Sc2NbVO7 (space group Cm, #8) | HSE06 hybrid DFT | magnetic moment 0.18 Bohr magnetons per atom
HfGaAl (space group Imma, #74) | r2SCAN+SOC | formation energy -0.49 eV/atom
ScPdGaAl4 (space group P4/mmm, #123) | DFT (PBEsol) (remark: without LO-TO splitting) | highest optical phonon frequency at Γ 346 1/cm
PtPdNi4 (space group F-43m, #216), on the lattice of MnPdNi4 | vdW-DF-cx | magnetic moment 0.50 Bohr magnetons per atom
HgTe (space group F-43m) | HSE06 hybrid DFT | atomic volume 35.4 A^3/atom; vs observed: volume = 34.01 Å³/atom (diffraction)
Cd2GaBiO6 (space group R3) | MACE-MPA-0 (machine-learned potential) | lowest optical phonon frequency at Γ (imaginary shown as negative) 90.37 1/cm
Pb3O4 (lead tetroxide) (space group Pbam, #55), +0.75% biaxial strain in the (100) plane | DFT (PBEsol) | atomic volume 16.8 A^3/atom; vs observed: unstrained Pb3O4 (P42/mbc): volume = 18.20 Å³/atom (293 K, diffraction)
B4P2AsSb (space group Pmm2, #25) | GFN1-xTB (tight binding) | B0 147 GPa
SrCaAu2P2 (space group P-3m1, #164) | PET-MAD-S 1.6 (machine-learned potential) | lowest optical phonon frequency at Γ (imaginary shown as negative) 57.32 1/cm
CaTi2Se5 (space group C2, #5) | r2SCAN meta-GGA | density 4.404 g cm⁻³ | average nearest-neighbour interatomic distance 2.487 angstrom | a-axis length 21.16 angstrom | b 5.074 angstrom | lattice parameter c 11.38 angstrom | β (conventional cell) 100.5 degrees
VAu3 (space group R-3m) | PET-OMat-S (machine-learned potential) | atomic volume 17.5 A^3/atom
ZnSc2SnN4 (space group I-4) | RPA@r2SCAN | formation energy -0.87 eV/atom
Mo3WN2 (space group Pmm2, #25) | DFT (PBEsol) (remark: without LO-TO splitting) | highest optical phonon frequency at Γ 595 1/cm
BaSrCa2I8 (space group Immm, #71) | PBEsol+D3(BJ) | atomic volume 44.0 A^3/atom
InHOSe (space group P21/m) | DFT (PBEsol) | formation energy -0.96 eV/atom
Na2PoI6 (space group I4/m, #87) | DFT (PBEsol) | formation energy -0.82 eV/atom
TlIrTe2 (space group P-3m1, #164), on the lattice of KIrTe2 | SG4 (remark: without LO-TO splitting) | highest optical phonon frequency at Γ 178 1/cm
CaIn2S4 (calcium indium sulfide) (space group Cccm, #66) | PET-OMat-S (machine-learned potential) (remark: without LO-TO splitting) | highest optical phonon frequency at Γ 352 1/cm
KNa2VO4 (space group I-42m, #121) | vdW-DF3-opt2 (remark: without LO-TO splitting) | highest optical phonon frequency at Γ 808 1/cm
Ca2SrO3 (space group P-3m1) | PET-OMAD-S (machine-learned potential) (remark: without LO-TO splitting) | highest optical phonon frequency at Γ 498 1/cm
Ga5Sc3N8 (space group P3m1, #156) | DD-RSH-CAM | theoretical lowest direct bandgap 3.741 eV
ZrTiSi2 (space group P21/m) | r2SCAN+rVV10 | formation energy -0.87 eV/atom
two-layer pseudowollastonite (monocalcium silicate), +1% biaxial strain in the (001) plane | revPBE0 | theoretical bandgap 7.42 eV
KSrHgP (space group F-43m, #216) | HLE16 | average electronic part of the relative permittivity 11.21 | long-wavelength index of refraction (isotropic average) 3.349 | Δn (ne − no) 0.000